With SG4, we obtain for SrPbHf2O6 (space group Imm2) an orientationally averaged effective hole mass (harmonic average) of 1.767 m₀. Calculations on Cs2Rb2K3NaS4 (space group Fmm2) with LDA yield a ΔEf of -1.30 eV atom⁻¹. With r²SCAN+SOC, we obtain for SrCr2C2 (space group #139) a DOS near EF (about ±0.2 eV) of 0.452 states/eV per atom, a largest on-site spin moment of 2.092 μ_B and a magnitude of the largest atomic orbital magnetic moment of 0.004 μ_B. Calculations on elemental tin (space group #63) with sX-LDA (remark: doubtful: the gap is so narrow that the bands may be crossed or inverted) yield a computed Eg of 0.02 eV. In the lab, Sn (α, Fd-3m) shows a band gap of 0.0 eV (300 K). Calculations on V2Zn5In (space group #21) with PBEsol yield a magnetic moment per atom of 0.61 μB/atom. With r2SCAN, we obtain for PtPd2Ga (space group #123) a DOS near EF (about ±0.2 eV) of 0.824 states/eV per atom and a mean Fermi speed of 3.514 10⁵ m/s. Calculations on 2H-BaNiO3 (space group P63/mmc) (+2% biaxial strain in the (0001) plane) with rev-vdW-DF2 yield a V/N of 14.0 Å³/atom. As measured, unstrained BaNiO3 (P63/mmc) has a volume of 13.20 Å³/atom (diffraction). Calculations on SrAg6F8 (space group #148) (uniaxial strain ∥ [1-100]: +1.5%) with r2SCAN yield a V/N of 15.6 Å³/atom. Calculations on In2Al2NP3 (space group #25) (uniaxial strain ∥ [010]: -1.5%) with r2SCAN yield a V/N of 19.8 Å³/atom. Calculations on RbMgBiBr6 (space group #149) with LDA (remark: doubtful: it relaxed to a cell whose proportions differ from the given one's by over 8%) yield a computed min. direct gap of 3.277 eV. Calculations on Ti4TaCo5 (space group #123) with PBEsol+DMFT yield a computed Eg of 0.00 eV. Calculations on NbSn2PtSe8 (space group #10) with HSE06+D3(BJ) yield a ΔEf of -0.48 eV atom⁻¹.